{"formula": "orthorhombic In1 N6 Sc5", "sg": "Cmmm", "case": "Ge incorporated on the N sublattice (GeN) (site 3 of 4), 1 in 12", "xc": "MACE-MPA-0 (machine-learned potential)", "ΔE_sub [eV]": 5.6}
{"formula": "hexagonal Lu2O3", "case": "(0001) surface, 17.3 Å film", "xc": "PBE+D3", "remark": "doubtful: it includes the strain energy of another functional's geometry", "surface formation energy [J/m2]": 1.2}
{"formula": "hexagonal C1 In1 Ti1 Zr1", "sg": "P-6m2", "case": "neutral In vacancy defect (VIn) (next to 6 In and 6 Zr), 32-atom cell, from the pure elements", "xc": "GGA-PBEsol", "ΔEf [eV]": 2.6}
{"formula": "C54 TiSi2", "sg": "Fddd", "xc": "WC", "DOS near EF (about ±0.2 eV) [states/eV per atom]": 0.373}
{"formula": "alpha-Ti", "sg": "P63/mmc", "case": "(0001) surface, 13.9 Å film", "xc": "GGA-PBEsol", "workfunction [eV]": 4.5, "measured": "work function 4.45 eV ((0001) face)"}
{"formula": "monoclinic Mo3 S5 Se1", "sg": "Cm", "case": "2D form, 1 layer", "xc": "PBE+D3(BJ)", "remark": "doubtful", "EA [eV]": 4.2}
{"formula": "Al", "sg": "Fm-3m", "case": "neutral C interstitial, 27-atom cell", "xc": "AM05", "DOS near EF (about ±0.4 eV) [states/eV per atom]": 0.399}
{"formula": "Ce3HfO8", "sg": "Pm-3m", "xc": "GGA-PBE", "remark": "doubtful: the cell and its end members may not have kept one structure", "enthalpy of mixing ΔH_mix from the Fm-3m end members CeO2 and HfO2 [meV/atom]": 46.89}
{"formula": "monoclinic ordered Na0.5Li0.5TiO2", "sg": "C2/m", "case": "(010) surface, 5.8 Å film", "xc": "GGA-PBEsol", "surface formation energy [J/m2]": 1.5}
{"formula": "Se", "sg": "C2", "xc": "PBE+D3(BJ)", "remark": "doubtful: it relaxed to a cell whose proportions differ from the given one's by over 8%", "calculated energy band gap [eV]": 0.5, "measured": "Se (hexagonal, P3121): band gap 1.74 eV (300 K, direct)"}
{"formula": "cubic Fe2 Hf1", "sg": "Fd-3m", "case": "Zr incorporated on the Hf sublattice (ZrHf), 1 in 8", "xc": "GGA-PBE", "DOS near EF (about ±0.4 eV) [states/eV per atom]": 0.864, "near-EF spin polarization [%]": -10.70, "total spin magnetic moment of the cell [μ_B]": 24.51, "largest local spin magnetic moment μ_spin [μ_B]": 1.773}
{"formula": "TaSi2", "case": "(0001) film, about 11 Å thick, with Ti for the outermost Ta", "xc": "GGA-PBE", "workfunction [eV]": 3.9}
{"formula": "monoclinic Nb1 S4 Sn1", "sg": "P2/m", "case": "2D form, 1 layer", "xc": "rev-vdW-DF2", "workfunction [eV]": 6.1}
{"formula": "trigonal Ge1 S1 Se1", "sg": "P3m1", "case": "neutral S vacancy defect (VS) (site 2 of 2), 24-atom cell", "xc": "LDA", "calculated energy gap between occupied and unoccupied states [eV]": 0.000}
{"formula": "trigonal Cu1 I1", "sg": "P3m1", "case": "Te incorporated on the I sublattice (TeI) (site 3 of 6), 5.56% Te", "xc": "HSE", "remark": "doubtful", "total spin magnetic moment of the cell [μ_B]": 0.000, "largest local spin magnetic moment μ_spin [μ_B]": 0.000}
{"formula": "rhombohedral Fe1 Pd1", "sg": "R-3m", "xc": "GGA-PBE", "cell volume per atom [Å³ per atom]": 14}
{"formula": "tetragonal Ga1 Li1 O2", "sg": "I41/amd", "case": "(001) surface, 8.5 Å film", "xc": "LDA", "EA [eV]": 4.5}
{"formula": "trigonal Al3 Cu1 Ni1", "sg": "P-3m1", "xc": "EAM (force field)", "cell volume per atom [Å³ per atom]": 16}
{"formula": "orthorhombic TlF", "sg": "Pbcm", "case": "2D form, 2 layers", "xc": "HSE06@PBE", "calculated energy band gap [eV]": 4.2}
{"formula": "tetragonal Cd3 Se1 Te2", "sg": "I-4m2", "case": "(100) surface, 4.5 Å film", "xc": "HSE06@PBE", "calculated direct band gap [eV]": 2.506}
{"formula": "CdHgZnS3", "sg": "P3m1", "case": "Mn substituting for Zn, under +2% of biaxial strain in the (0001) plane (on the ordered crystal's own axes), 1 in 4", "xc": "PET-OMat-S (machine-learned potential)", "ΔE_sub [eV]": 0.3}
{"formula": "rhombohedral ordered LiTa0.5Nb0.5O3", "sg": "R3", "case": "neutral Li vacancy defect (VLi) (site 2 of 2), 40-atom cell", "xc": "GGA-PBE", "total spin magnetic moment of the cell [μ_B]": 1, "largest local spin magnetic moment μ_spin [μ_B]": 0.140}
{"formula": "rhombohedral ordered Si0.5Ge0.5", "sg": "R-3m", "case": "(11-20) surface, 5.9 Å film, hydrogen-capped", "xc": "HSE06@PBE", "ionization potential (IP) [eV]": 5.1}
{"formula": "rhombohedral As1 K4 P1 Zn1", "sg": "R3m", "case": "(11-20) surface, 11.3 Å film", "xc": "PW91", "ionization potential (IP) [eV]": 2.3}
{"formula": "CoNi2Al3", "sg": "P-3m1", "case": "(10-10) surface, 7.0 Å film", "xc": "LDA", "DOS near EF (about ±0.2 eV) [states/eV per atom]": 0.598}
{"formula": "trigonal Al1 As3 Ga1 In1", "sg": "P3m1", "xc": "rSCAN", "electron band mass [m₀]": 0.06}
{"formula": "monoclinic Lu1 O4 Ta1", "sg": "P2/c", "case": "Nb incorporated on the Ta sublattice (NbTa), 1 in 4", "xc": "GGA-PBE", "remark": "doubtful", "ΔE_sub [eV]": 0.5}
{"formula": "Ge3C", "sg": "P63mc", "case": "neutral Ge vacancy (next to 3 C), 32-atom cell, Ge-rich", "xc": "GGA-PBEsol", "ΔEf [eV]": -0.1}
{"formula": "CoNbO4", "sg": "C2/m", "case": "(110) surface, 10.8 Å film", "xc": "PET-MAD-S 1.6 (machine-learned potential)", "surface formation energy [J/m2]": 1.1}
{"formula": "Mg2Pb", "sg": "Fm-3m", "case": "(110) surface, 19.6 Å film", "xc": "GGA-PBE", "remark": "doubtful", "workfunction [eV]": 3.6}
{"formula": "hexagonal ordered In0.25Ga0.75N", "sg": "P63mc", "case": "neutral N self-interstitial (N_{i}), 48-atom cell, from the pure elements", "xc": "r2SCAN+rVV10", "remark": "doubtful: it includes the strain energy of another functional's geometry", "ΔEf [eV]": 3.6}
{"formula": "TaNb3C4", "sg": "R-3m", "case": "(11-20) surface, 4.7 Å film", "xc": "r²SCAN", "remark": "doubtful: it includes the strain energy of another functional's geometry", "surface formation energy [J/m2]": 3.4}